Calculated properties

| compound | symmetry | theory | G [GPa] | Young's modulus E [GPa] | observed |
|---|---|---|---|---|---|
| tetragonal Mn-Ni compound MnNi₄ | I4/m | DFT (PBEsol) | 101 | 260 | MnNi4 (alloy, Fm-3m): Young's modulus = 191 GPa (nanoindentation) |
| cubic neodymium hexaboride | Pm3̄m | DFT (r2SCAN) | 119 | 292 | - |
| orthorhombic rubidium europium fluoride (Rb₂EuF₅) | Pnma | DFT (r2SCAN) | 19 | 48 | - |
| cubic molybdenum | Im3̄m | DFT-LDA | 129 | 337 | shear modulus = 117 GPa (297 K), Young's modulus = 330 GPa (annealed) |
| tetragonal U-Rh-Sn compound URh₂Sn | I4/mmm | DFT (r2SCAN) | 11 | 33 | - |
| orthorhombic Lu₃B₅O₁₂ | Pmna | DFT (r2SCAN) | 124 | 310 | - |
| Nb48Si15P | P1 | DFT (r2SCAN) | 77 | 204 | - |
| C14 Laves phase NbFe₂ | P6₃/mmc | DFT (r2SCAN) | 94 | 238 | - |
| tetragonal lanthanum copper antimonide (LaCuSb₂) | P4/nmm | DFT (r2SCAN) | 30 | 78 | - |
| Ag2HgSnTe3S | P1 | r²SCAN+rVV10 | 12 | 31 | - |
| tetragonal W-Al compound WAl | P4/nmm | DFT (r2SCAN) | 124 | 309 | - |
| BaTa4O6 | P4/mmm | DFT (r2SCAN) | 136 | 338 | - |
| orthorhombic manganese vanadium oxide (MnV₂O₅) | Cmcm | r²SCAN+U+rVV10 | 27 | 75 | - |
| CeIrSiN | P4/nmm | DFT (r2SCAN) | 99 | 246 | - |
| triclinic strontium copper tungsten oxide (Sr₇CuW₁₆O₄₈) | P1 | r²SCAN+U | 35 | 93 | - |
| Ca5TiSn4(BO3)10 | P-1 | DFT (r2SCAN) | 64 | 165 | - |
| tetragonal potassium platinum germanide (KPt₄Ge₂) | P4₂/mnm | r²SCAN+rVV10 | 57 | 153 | - |
| orthorhombic gadolinium cobalt gallium carbide (Gd₂Co₂GaC) | Immm | DFT (r2SCAN) | 37 | 101 | - |
| α-stannous tungstate | - | DFT (r2SCAN) | 44 | 111 | - |
| cubic Ti₃SbN | Pm3̄m | DFT (r2SCAN) | 74 | 192 | - |
| orthorhombic Sm-Fe-Ga compound SmFe₆Ga₆ | Immm | DFT (r2SCAN) | 70 | 175 | - |
| orthorhombic InSbTe | Pnma | r²SCAN+rVV10 | 16 | 39 | - |
| tetragonal Cd-Sn-Bi compound CdSnBi₂ | I4̄2d | DFT (r2SCAN) | 14 | 38 | - |
| TaFe2B2 | I4/mmm | DFT (r2SCAN) | 154 | 381 | - |